At the PBE+D3(BJ) level, a neutral N vacancy (site 1 of 8) in InAlN2 in P3m1 (48-atom cell, from the pure elements) (remark: doubtful: it includes the strain energy of another functional's geometry) shows a formation energy of 4.75 eV.

According to PET-OMat-S (machine-learned potential), neutral Mo on the W site (Mo$_{W}$) in WMoSi$_{2}$ in P-6m2, No. 187 (36-atom cell, chemical potentials of the pure elements) has a formation energy of -0.46 eV.

At the PBE level, BaSr2Ti3O9 in P-3m1 (remark: doubtful: it includes the strain energy of another functional's geometry) shows a formation energy of -3.08 eV per atom.

At the PET-MAD-S 1.6+D3(BJ) (machine-learned potential) level, B3 aluminum antimonide shows a volume of 29.1 Å³ per atom. In experiments on AlSb (F-43m), the volume is 28.86 Å³/atom (diffraction).

At the PBE level, a (0 1 0)-oriented surface of CoPtAl$_{2}$ in Pmc2$_{1}$, No. 26 (d$_{slab}$ = 20.6 Å) shows a computed band gap of 0.00 eV.

At the PBE+D3(BJ) level, SnGeS$_{2}$Se$_{2}$ in Pm, No. 6 shows a lowest optical phonon at the zone centre (negative if imaginary) of 73.82 cm⁻¹.

At the PBE level, a substitutional Pb atom (Pb$_{In}$) (site 1 of 4) in indium in I-43m, No. 217 (sublattice concentration 1/29) shows a lattice constant a of 11.75 Å, a mean distance from the doped site to its 16 nearest neighbours of 3.664 Å and a change in volume per atom of 0.274 %.

According to LDA (VWN), a sheet of CdCl2-type CoCl2 in R-3m (1 layer) has a largest spin moment on one atom of 2.487 μB.

According to PBE, a (11-20)-oriented surface of In$_{2}$CN in R-3m, No. 166 (d$_{slab}$ = 5.0 Å) has a density of states within about 0.2 eV of the Fermi level of 0.600 states/eV per atom.

According to AM05, a (1 0 0)-oriented surface of LaMnSi in P4/nmm, No. 129 (d$_{slab}$ = 10.0 Å) has a net magnetic moment of 0.57 μB per atom.

According to RPBE, a Nb-for-Ti substitution (Nb$_{Ti}$) in SrPbTi$_{2}$O$_{6}$ in I4mm, No. 107 (sublattice concentration 1/6) (remark: doubtful: it includes the strain energy of another functional's geometry) has a substitution energy of 1.62 eV.

According to PBEsol, a (1 0 0)-oriented surface of monoclinic cobalt monogermanide (d$_{slab}$ = 17.1 Å) has a density of states within about 0.2 eV of the Fermi level of 0.699 states/eV per atom.

At the MACE-MPA-0 (machine-learned potential) level, vacancy-ordered double perovskite Cs2WCl6 in Fm-3m shows a volume of 33.8 Å³ per atom. Experimentally, Cs2WCl6 (Fm-3m) has a volume of 29.87 Å³/atom (293 K, diffraction).

According to PBEsol, a (0 0 1)-oriented surface of Zn$_{2}$Al$_{3}$ in C2/m, No. 12 (d$_{slab}$ = 6.0 Å) has a mean distance to the nearest neighbour of 2.746 Å, a distance between the film's outermost nuclei of 4.766 Å and a shortest distance between two atoms of 2.735 Å.

At the PW91 level, the (001) surface of rock-salt CaS in Fm-3m (11.3 Å film) shows an ionization potential of 4.92 eV.

At the r²SCAN level, a neutral Te vacancy in defect chalcopyrite CdGa2Te4 in I-4 (35-atom cell, from the pure elements) (remark: doubtful: it includes the strain energy of another functional's geometry) shows a formation energy of 2.22 eV.